MVS run on Mn4V3Si in R-3m, no. 166, under uniaxial strain of +2% in the [1-100] direction (remark: doubtful) finished: net magnetic moment μ = 0.50 μB/atom
r²SCAN run on PbSiGe2 in Amm2, +1.6% uniaxial strain along [100], other dimensions held finished: average nearest-neighbor distance ⟨dNN⟩ = 2.500 Å, shortest bond length from Si to its first coordination sphere = 2.409 Å, maximum first-shell Si–neighbour separation r_max = 2.703 Å
GGA-PBEsol run on B1 LiCl finished: lattice constant a = 5.061 Å, mass density = 2.172 g/cm3, average nearest-neighbor distance ⟨dNN⟩ = 2.530 Å, shortest interatomic distance involving Li = 2.530 Å; vs experiment: a = 5.13 Å (cF8), density 2.07 g/cm³ (theoretical density)
r²SCAN run on W3CrO12 in Cm finished: mean bond length between the Cr site and its 3 nearest neighbours = 1.633 Å
LDA run on NiPt7 in Fm-3m, no. 225, under uniaxial strain of -3% in the [111] direction finished: density of states within about 0.2 eV of the Fermi energy = 1.665 states/eV per atom, spin polarisation of the electronic states near the Fermi level = -22.41 %, largest local spin magnetic moment μ_spin = 0.798 μ_B
SevenNet-0 (machine-learned potential) run on CoPtGeSi in Pm, no. 6 finished: E_f = -0.54 eV atom⁻¹
GW (G0W0 from PBEsol) run on AlGa3PAs3 in P3m1, no. 156, (10-10) biaxial strain, ε∥ = +2%, ε⊥ = 0 finished: calculated band gap = 1.37 eV
r²SCAN run on MgZnSe2 in P4/mmm finished: atomic volume = 19.7 Å3/atom
PET-OMat-S (machine-learned potential) run on ordered Nb0.8Ta0.2C in I4/m, no. 87 finished: elastic stiffness coefficient c44 = 124.1 GPa, νH = 0.269, polycrystalline longitudinal elastic wave velocity vl = 7.503 km/s, transverse elastic wave velocity in the polycrystal = 4.220 km/s, θD from elastic constants = 621.3 K
PET-OMAD-S (machine-learned potential) run on FeSi2 in Cmce, at 2 GPa finished: atomic volume = 12.0 Å3/atom; vs experiment: FeSi2 (Cmce) at ambient pressure: volume 12.54 Å³/atom (diffraction)
HSE06 run on LaGdO3 in P63/mmc, no. 194 finished: largest local spin magnetic moment μ_spin = 6.845 μ_B
HSE06+D3(BJ) run on C6H4Br2O2Se in Pc, no. 7, 0.5 GPa finished: calculated band gap = 4.01 eV